Simulation summary

W$_{4}$S$_{3}$Se$_{4}$Te in P3m1, at 2 GPa | GW (G0W0@PBE) | calculated energy gap: 0.9 eV
Ge$_{2}$SbScTe$_{5}$ in P3m1, on the lattice of Ge2SbAlTe5 | HSEsol | calculated energy gap: 0.6 eV
Na$_{3}$LiI$_{4}$ in R$\bar{3}$m | PBE0+D3(BJ)-ATM | calculated energy gap: 5.4 eV
AlN in P6$_{3}$/mmc | B3LYP | calculated energy gap: 6.7 eV [lab value: AlN (2H, P63mc): band gap = 6.2 eV (direct)]
Al$_{3}$P$_{2}$As in Imm2 | HSE06 (remark: doubtful: the step to a band edge, which was taken from another method's bands, may not hold here) | calculated energy gap: 2.2 eV
In$_{3}$ScN$_{4}$ in R3m | HSE06 | calculated energy gap: 1.3 eV
tetragonal perovskite PbTiO$_{3}$, +4.5% uniaxial strain along [110], other dimensions held | PBEsol | calculated energy gap: 1.6 eV
BaCaHfZrO$_{6}$ in Pmmm, at 3 GPa | PBE0@PBE | calculated energy gap: 6.0 eV
YSc$_{6}$N$_{7}$ in R$\bar{3}$m | LDA | calculated energy gap: 0.0 eV
rutile GeO2 in P42/mnm | HSE06@PBE | calculated energy gap: 3.0 eV [lab value: band gap = 4.68 eV (rutile, 10 K, optical absorption)]
hcp Mg in P6$_{3}$/mmc, at 4 GPa | RPBE+D3 | calculated energy gap: 0.0 eV [lab value: Mg (P63/mmc) at ambient pressure: band gap = 0 eV (a metal, no gap)]
LaFeS3 in R3m, at 6 GPa | LDA | calculated energy gap: 0.0 eV
Rb$_{2}$PtS$_{2}$ in Immm | PBE | calculated energy gap: 1.2 eV
BaSrTi$_{2}$O$_{6}$ in Amm2, at 8 GPa | r²SCAN | calculated energy gap: 2.3 eV [lab value: Ba0.5Sr0.5TiO3 (alloy, Pm-3m): optical gap = 3.05 eV (film, spin-coated at 5500 rpm on Si(100), annealed 850 C, reflectance Tauc plot)]
V$_{2}$SbAsS$_{6}$ in Cm | LDA | calculated energy gap: 0.0 eV
Li$_{4}$CaN$_{2}$ in I4$_{1}$/amd, -1.2% biaxial strain in the (001) plane | mBJ (remark: doubtful) | calculated energy gap: 1.8 eV